Simulation summary

Fe2NiPb (F-43m) by HSE06 hybrid DFT (remark: doubtful: the run may have ended in a false, metastable or unconverged electronic or spin state) -> lowest ω_opt(Γ) (< 0 if imaginary) 148.7 cm^-1
L21 ScCo2Sn, +3% biaxial strain in the (001) plane by DFT (PBEsol) (remark: without LO-TO splitting) -> highest optical phonon frequency at Γ 278 cm^-1
hexagonal close-packed Ru, +1% uniaxial strain along [1-100] by HSE06 hybrid DFT (remark: without LO-TO splitting) -> highest optical phonon frequency at Γ 260 cm^-1
Cu3Ni4Ge2 (P-3m1) by MACE-MPA-0 (machine-learned potential) -> lowest ω_opt(Γ) (< 0 if imaginary) 77.88 cm^-1
vacancy-ordered double perovskite Cs2PbCl6 by DFT (PBEsol) -> calculated minimum vertical band gap 1.358 eV
2H-SnS2, -1.6% biaxial strain in the (10-10) plane by r2SCANh -> calculated band gap 2.4 eV; vs measured: unstrained SnS2 (P-3m1): band gap 2.14 eV (300 K, optical absorption)
LaTiPt2Zn (I-4m2) by OFR2 -> cell volume per atom 19 Å^3/atom
ordered W0.5Mo0.5S2 (P-6m2), +4.5% biaxial strain in the (0001) plane, other dimensions held by HSE06+D3(BJ) -> calculated minimum vertical band gap 1.394 eV; vs measured: unstrained W0.5Mo0.5S2 (alloy, P63/mmc): smallest direct gap 1.86 eV (300 K, A exciton transition energy, exciton binding not added)